Formula & Symmetry & Case & Functional & WF [eV] & experiment \\
\hline
PdNiSi$_2$ & P2$_1$ & (100) slab, 9.1 Å thick film & WC & 4.90 & - \\
ScInN2 & C2/m & (010) surface, 8.1 Å film & DFT-PBEsol & 4.26 & - \\
MnP-type IrSi & Pnma & (100) surface, 11.1 Å film & DFT-PBEsol & 5.05 & IrSi (Pnma): work function 5.08 eV (photoemission in UHV) \\
cobalt disilicide & - & thin (111)-oriented layer, roughly 9 Å in thickness, outermost Si sites occupied by V & DFT-PBE & 3.29 & - \\